DFT results

## In4Ga2P3As3 (P3m1), at 4 GPa
HSE06 results
calculated smallest direct gap: 1.022 eV

## Sr2In2O5 (C2/m)
MS-PBEl results
calculated smallest direct gap: 2.291 eV

## Te2Se (P63mc), +1% uniaxial strain parallel to [1-100]
GW (G0W0@r2SCAN) results
calculated smallest direct gap: 0.783 eV

## Au3In2GaO6 (C2/m)
HSE06 results
calculated smallest direct gap: 1.203 eV

## ordered In0.5Al0.5P (I-42d)
HISS+SOC results
calculated smallest direct gap: 2.588 eV
experiment: In0.5Al0.5P (zincblende random alloy, F-43m): smallest direct gap 2.6 eV (film, low-temperature optical absorption)

## LiNbO3-type MgTiO3 (R3c), -1.5% uniaxial strain along [0001]
r2SCAN results
calculated smallest direct gap: 4.005 eV
experiment: unstrained MgTiO3 (R-3): band gap 3.7 eV (298 K)

## Ga2Si2S3O3 (P1)
r2SCAN results
calculated smallest direct gap: 2.469 eV

## Hf3S3Se2Te (R3)
rVV10 results
calculated smallest direct gap: 1.248 eV

## Mg6TiO8 (Fm-3m), -0.75% uniaxial strain parallel to [001]
HSE06 results
calculated smallest direct gap: 5.587 eV
energy relative to the unstrained cell: 0.373 meV/atom
uniaxial stress, positive in tension: -1.615 GPa

## B1 gallium nitride, -2% (111) biaxial strain
PBEsol results
calculated smallest direct gap: 3.071 eV
experiment: unstrained GaN (P63mc): band gap 3.4 eV (bulk)

## zinc-blende magnesium selenide (F-43m), -0.75% (110) biaxial strain
HSE06 results
calculated smallest direct gap: 3.645 eV
experiment: unstrained MgSe (zinc blende, F-43m): band gap 4.05 eV (300 K)

## RbCl2F (P4/mmm), +1% uniaxial strain parallel to [100]
HSE06 results
calculated smallest direct gap: 4.210 eV
energy relative to the unstrained cell: 0.212 meV/atom
uniaxial stress, positive in tension: 0.241 GPa

## YInSbAsO8 (I-4m2)
HISS results
calculated smallest direct gap: 4.601 eV

## LiMgBO3 (lithium magnesium borate) (P-1), at the lattice parameters of LiCdBO3
r2SCAN results
calculated smallest direct gap: 4.919 eV

## c-hafnium(IV) nitride, -3% uniaxial strain parallel to [110]
GW (G0W0@r2SCAN) results
calculated smallest direct gap: 1.551 eV
experiment: unstrained Hf3N4 (cubic (c-Hf3N4), I-43d): band gap 1.8 eV

## Sr2Ge (distrontium germanide) (Fm-3m)
DD-RSH-CAM results
calculated smallest direct gap: 0.794 eV